Computed values

Crystal & Space group & System & observed & Functional & Remark & Result \\
\hline
Fe₇Ni₉ & I4/mmm & - & - & SevenNet-0 (machine-learned potential) & not the ground state; doubtful: it relaxed to a cell whose proportions differ from the given one's by over 8% & bulk modulus K 143 GPa \\
BiRuO₃ & Pm3̄m & - & - & WC & - & magnetic moment 0.21 μB per atom \\
AgZn₅ & F4̄3m & - & - & PET-OMAD-S (machine-learned potential) & - & formation energy from the elements -0.01 eV per atom \\
MnAl₂TiO₆ & R3 & (0001) biaxial strain, ε = +1% & - & hybrid DFT (HSE06) & not the ground state & lattice parameter a 5.019 angstrom; unit cell dimension c 13.21 angstrom; density 4.370 g cm⁻³; average nearest-neighbor distance 1.908 angstrom; minimum distance from O to its nearest neighbors 1.861 angstrom; first-shell O bond distance (max.) 2.330 angstrom \\
V₃WSi₂C₆ & P3m1 & - & - & DFT (PBEsol) & - & formation energy from the elements 0.21 eV per atom \\
Mo2W5 & R-3m & - & - & DFT (PBEsol) & - & lowest Γ-point phonon frequency excluding acoustic modes (imaginary reported as negative) 141.5 1/cm \\
3R-AgAlO₂ & - & under uniaxial strain of -0.8% in the [11̄00] direction & unstrained AgAlO2 (P63/mmc): volume 11.09 Å³/atom (diffraction) & DFT (PBEsol) & - & cell volume per atom 11.0 Å^3/atom \\
CN₂OS₂ & P2₁2₁2₁ & - & - & SOGGA & - & electron effective mass 2.38 mₑ \\
C₇H₅Br₂NO₂ & P1̄ & under uniaxial strain of +1.5% in the [001] direction & - & rVV10 & doubtful & electron effective mass 5.91 mₑ \\
InGa4P2As3 & Imm2 & -3% uniaxial strain along [010] & - & PET-OMat-S (machine-learned potential) & - & ΔE vs. the undeformed cell 7.141 meV atom⁻¹; uniaxial stress (+ tensile, − compressive) -3.293 GPa \\
Ni₂Ge & P6̄2m & - & - & MACE-MPA-0 (machine-learned potential) & doubtful: it relaxed to a cell whose proportions differ from the given one's by over 8% & elastic stiffness c44 83.55 GPa; Poisson's ratio from the Hill-averaged bulk and shear moduli 0.339; longitudinal acoustic velocity (polycrystalline average) 5.419 km s⁻¹; transverse wave speed cT in a polycrystalline solid 2.675 km s⁻¹; θD^el 391.3 K \\
C17H22B10 & P-1 & at 4 GPa & - & HSE06+D3(BJ) & - & calculated Eg (direct) 2.568 eV \\
KLaFeCl6 & P312 & - & - & hybrid DFT (HSE06) & - & highest spin magnetic moment among all atomic sites 3.663 μB \\
Ag₂SiS₃ & Cc & - & - & DFT (PBEsol) & - & electron effective mass 0.19 mₑ \\
BaSrZn6In & P3m1 & - & - & DFT (r2SCAN) & - & near-Fermi-level density of states (DOS, window half-width ≈ 0.4 eV) 0.441 states/eV per atom \\
Mn2N & P63/mmc & - & - & HISS & - & cell volume per atom 8.6 Å^3/atom \\
InGa₂B₃As₆ & P3m1 & - & - & hybrid DFT (HSE06) & - & calculated band gap 0.00 eV \\
RbYbBr3 & Pm-3m & - & - & MACE-MPA-0 (machine-learned potential) & without LO-TO splitting & maximum zone-center phonon frequency (no LO-TO splitting) 145 1/cm \\
TiSnVS6 & P-31c & - & - & r²SCAN+rVV10 & - & formation energy from the elements -1.00 eV per atom \\
Ag2BiSbO4 & C2 & on the lattice of K2BiSbO4 & - & evGW0@PBEsol & - & calculated Eg (direct) 2.324 eV \\
BaMnAlIn₂ & P4/mmm & - & - & WC & - & near-Fermi-level density of states (DOS, window half-width ≈ 0.2 eV) 0.461 states/eV per atom \\
YFe & P6₃/mmc & - & - & DFT (r2SCAN) & - & cell volume per atom 20.1 Å^3/atom \\
ZnCoTe2 & P-4m2 & - & - & DFT (LDA) & doubtful: it relaxed to a cell whose proportions differ from the given one's by over 8% & magnetic moment 0.00 μB per atom \\
LaFeO₃ & Imma & - & - & PBEsol+DMFT & - & largest paramagnetic-state d-shell local moment at long times 4.627 μB; highest instantaneous on-site magnetic moment of the d electrons 4.661 μB \\